SrPdSi (P213): theory against experiment

Lattice constant a. Calculations give 6.527 Å with r²SCAN. Measurements give 6.5 Å.